First-principles data

Crystal & Space group & Case & Theory & Remark & Result & measured \\
\hline
In4Ga2Se5S & - & neutral Se vacancy (site 4 of 5) in a sheet, 36-atom cell, from the pure elements & PBEsol & - & defect formation energy 1.98 eV & - \\
monoclinic Au4N3Br2Cl & C2 & - & PBE & - & computed band gap 0.00 eV & - \\
Au3In2Ga4 & P-3m1 & (10-10) surface, 7.7 Å film & PBEsol & - & computed band gap 0.00 eV & - \\
orthorhombic ordered Sn0.5Ge0.5O2 & Pmn21 & - & PBEsol & - & length of lattice vector a 3.059 angstrom; unit-cell parameter b 9.232 angstrom; unit cell dimension c 4.578 angstrom & - \\
trigonal Al2PbGeI2 & P3m1 & - & PBE+D3(BJ) & - & length of lattice vector a 4.029 angstrom; unit cell dimension c 11.88 angstrom; volumetric mass density 5.841 g cm⁻³; mean NN distance 2.829 angstrom; mean layer spacing 11.88 angstrom & - \\
orthorhombic tridymite (SiO2) & C2221 & (110) face, 8.7 Å film & PBEsol & - & mean NN distance 1.617 angstrom; extent of the slab's atomic coordinates along the surface normal 5.433 angstrom; min. internuclear distance 1.589 angstrom & - \\
1T-HfSe2 & P-3m1 & two-dimensional crystal, 2 layers & LDA & - & cleavage energy Ecl 0.24 J/m2 & - \\
monoclinic ordered In0.5Ga0.5Sb(010) & Cm & 11.4 Å film & r²SCAN+D3(BJ)-ATM & doubtful: it includes the strain energy of another functional's geometry & surface energy per unit area 0.50 J/m2 & - \\
hexagonal BN & P-6m2 & - & LDA & - & enthalpy of formation -1.71 eV/atom & BN (hexagonal, P63/mmc): formation enthalpy -60.2 kcal/mol (298 K, fluorine combustion calorimetry) \\
monoclinic PbSn2O3(010) & P21/m & 7.9 Å film & PBEsol & - & surface energy per unit area 0.46 J/m2 & - \\
antifluorite Be2C & - & P dopant on a C site (P_C), 1 in 8 & PBEsol+D3(BJ) & - & computed largest eigenvalue gap in the neighborhood of the Fermi level 0.396 eV; computed occupied-unoccupied gap 0.000 eV & - \\
monoclinic ordered Ta0.5Nb0.5C & C2/m & - & PBE & - & enthalpy of formation -0.64 eV/atom & - \\
BaSrCu4O4 & I-4m2 & - & PBEsol+U & - & electron band mass 0.53 m0 & - \\
orthorhombic Ta2CuAl(110) & Pmmm & 9.3 Å film & PBE & - & mean NN distance 2.725 angstrom; extent of the slab's atomic coordinates along the surface normal 7.586 angstrom; min. internuclear distance 2.671 angstrom & - \\
orthorhombic AgTlSe(010) & Pnma & 9.2 Å film & PBEsol & - & surface energy per unit area 0.33 J/m2 & - \\
monoclinic SnGeSb2Te5(010) & Cm & 6.2 Å film & PBE & - & E_vac − E_CBM 3.79 eV & - \\
trigonal ordered Hg0.5Zn0.5Se(11-20) & P3m1 & 4.1 Å film & HSE06 & - & IP 6.42 eV & - \\
rhombohedral ordered In0.5Ga0.5S & R3m & two-dimensional crystal, 3 layers & LDA & doubtful & IP 6.29 eV & - \\
monoclinic NiAl5 & C2/m & under +4.5% of biaxial strain in the (001) plane ({111} on the underlying cubic axes) & WC & - & density of electronic states g(E) within roughly 0.4 eV on either side of the Fermi level 0.413 states/eV per atom & - \\
rhombohedral SrHfSb2 & R-3m & Se dopant on a Sb site (Se_Sb), 1 in 14 & r²SCAN+rVV10 & doubtful: it includes the strain energy of another functional's geometry & energy of substitution -1.40 eV & - \\
tetragonal LaBiAl2O6(100) & I-42m & 10.7 Å film & PBEsol & - & E_vac − E_CBM 3.64 eV & - \\
hcp Hf(10-10) & - & 13.7 Å film & PBE & - & work function φ 3.91 eV & Hf (hcp, P63/mmc): work function 3.9 eV (photoemission) \\
hexagonal MnPdGe & P-62m & - & r2SCAN & - & total magnetic moment per atom 1.21 Bohr magnetons per atom & saturation moment per atom 1.167 μB (powder, 6 K, saturation magnetization) \\
hexagonal WCo & P-6m2 & - & PBEsol & - & total magnetic moment per atom 0.19 Bohr magnetons per atom & - \\
trigonal In2BAs3(11-20) & P3m1 & 6.1 Å film & PBE & - & E_vac − E_CBM 4.26 eV & - \\
monoclinic Ag2CeYSe4(100) & C2/m & 18.5 Å film & PBEsol & - & total magnetic moment per atom 0.12 Bohr magnetons per atom & - \\
monoclinic In2Ga3AlN6 & Pm & - & mBJ & doubtful & hole effective mass (harmonic mean over directions) 0.577 m0 & - \\
hcp Ir(0001) & - & 11.1 Å film & r2SCAN & doubtful: it includes the strain energy of another functional's geometry & surface energy per unit area 2.29 J/m2 & - \\
HfZrSe2Te2 & P3m1 & I substituting for Se (next to 3 Hf), 1 in 8 & r2SCAN & doubtful: it includes the strain energy of another functional's geometry & energy of substitution 0.78 eV & - \\
antifluorite K2O(110) & - & 6.7 Å film & PBE+D3(BJ) & - & IP 2.56 eV & - \\
rhombohedral ordered HgSe0.5Te0.5(11-20) & R3m & 6.9 Å film & RPBE & doubtful: it includes the strain energy of another functional's geometry & surface energy per unit area 0.09 J/m2 & - \\
VFeBi & F-43m & - & PBEsol & - & maximum zone-centre vibrational frequency of the computational cell 308.3 cm⁻¹ & - \\